First-principles data

At the r2SCAN+D4 level, InBP$_2$ [P-4m2, #115] (+3% biaxial strain parallel to (001)) (remark: doubtful: the gap is so narrow that the bands may be crossed or inverted) shows a calculated lowest direct band-gap energy E$_{dir}$ of 0.042 eV. At the PBE+U level, Ba$_3$HgMnO$_6$ [R-3c, #167] shows a cell volume per atom of 16 Å³ per atom. According to MACE-MPA-0 (machine-learned potential), L12-ordered CoPd$_3$ has a cell volume per atom of 15 Å³ per atom. At the PBE level, InAlN2 [P3m1] shows an energy difference ΔE with respect to the I-42d phase of 86.52 meV per atom. At the TPSS level, KCoNiIn$_9$ [P-6m2, #187] (+2.4% biaxial strain parallel to (10-10)) (remark: doubtful: the k-mesh, or the interpolation on it, may be too coarse) shows a near-Fermi-level density of states (DOS, window half-width ≈ 0.4 eV) of 0.346 states/eV per atom. When Ni2MnSn (Fm-3m) is measured, the formation enthalpy is -118.8 kJ/mol, or -0.3078 eV/atom (298 K, direct reaction calorimetry). At the LDA level, Heusler Ni$_2$MnSn shows a formation enthalpy of -0.1 eV per atom. Experimentally, unstrained Si3N4 (P63/m) has a volume of 10.40 Å³/atom (295 K, diffraction). According to SevenNet-0 (machine-learned potential), willemite-II silicon nitride (+1% strain applied along the [001] axis) has a cell volume per atom of 10 Å³ per atom. At the PBE+D3(BJ) level, AlB5N5P [Cm] shows a distance from nitrogen to the furthest atom in its first coordination sphere of 1.475 Å. According to LDA, Ca3Ag3P2As [P-6] (remark: doubtful: it includes the strain energy of another functional's geometry) has a formation enthalpy of -0.9 eV per atom. According to PBEsol, YSc$_2$AlN$_4$ [I4/mmm, #139] (remark: without LO-TO splitting) has an ω$_{max}$(Γ) of 538 cm⁻¹. In experiments on NbO2 (I41/a), the volume is 11.69 Å³/atom (diffraction). At the LDA level, NbO2 [I41/amd] shows a cell volume per atom of 11 Å³ per atom. Measurements on SiC (cubic, F-43m) find a smallest direct gap of 6.0 eV (300 K). At the PBE level, silicon carbide (SiC) [P-6m2, #187] shows a calculated lowest direct band-gap energy E$_{dir}$ of 2.755 eV. According to PET-OMat-S (machine-learned potential), FePtB2 [Imma] (remark: without LO-TO splitting) has an ω$_{max}$(Γ) of 672 cm⁻¹. At the r2SCAN level, Cd$_3$S$_2$Se [P-3m1, #164] (+1.5% biaxial (10-10) strain at constant perpendicular cell length) (remark: doubtful: it includes the strain energy of another functional's geometry) shows a strain energy of -2.601 meV per atom. According to r2SCAN, Na4SeSO8 [F222] (under uniaxial strain of -1.2% in the [100] direction) has a lattice parameter along the a axis of 5.912 Å, a b lattice parameter of 9.956 Å, a cell parameter along the c axis of 12.45 Å, a density of 3.001 g/cm3, an average distance from each atom to its closest neighbor of 1.783 Å and a distance from sodium to the closest atom in its first coordination shell of 2.291 Å. According to HSE06@PBE, Pb$_2$HfSnO$_6$ [Pmm2, #25] (+1% biaxial strain parallel to (010)) has a calculated lowest direct band-gap energy E$_{dir}$ of 3.920 eV. At the GFN1-xTB (tight binding) level, PbSi5N8 [F-43m] (remark: without LO-TO splitting) shows an ω$_{max}$(Γ) of 833 cm⁻¹. According to LDA, SiSSe [P3m1, #156] has an elastic stiffness constant C$_{13}$ of 11.19 GPa, an elastic stiffness constant C$_{33}$ of 37.01 GPa, an elastic stiffness constant C$_{44}$ of 12.60 GPa and a Poisson's ratio ν$_H$ in the Hill approximation of 0.215. According to PBEsol, NbMoCu$_6$ [P-6m2, #187] (external pressure of 2 GPa) has a cell volume per atom of 13 Å³ per atom. In the lab, unstrained VN (Fm-3m) shows a volume of 8.79 Å³/atom (diffraction). At the GFN1-xTB (tight binding) level, VN [P63/mmc] (-3% biaxial strain in the (0001) plane) shows a cell volume per atom of 7 Å³ per atom. At the HSE06@PBE level, a two-dimensional (2D) nanosheet of GST124 (GeSb$_2$Te$_4$) (remark: doubtful: the step to a band edge, which was taken from another method's bands, may not hold here) shows an ionisation energy of 5.0 eV. Experiment gives unstrained SiO2 (P6222) a volume of 13.23 Å³/atom (diffraction). According to PBEsol, high quartz (silicon dioxide) (+2% strain applied along the [0001] axis) has a cell volume per atom of 14 Å³ per atom. At the PBE level, a two-dimensional (2D) nanosheet of tantalum(IV) sulfide (TaS$_2$) shows an average distance from each atom to its closest neighbor of 2.484 Å, a thickness excluding van der Waals radii of 3.131 Å, a lattice parameter along the a axis of 3.340 Å and a S-site bond length averaged over the 3 nearest neighbours of 2.484 Å. At the PET-MAD-S 1.6 (machine-learned potential) level, SbAlP$_2$ [R3m, #160] shows a cell volume per atom of 27 Å³ per atom.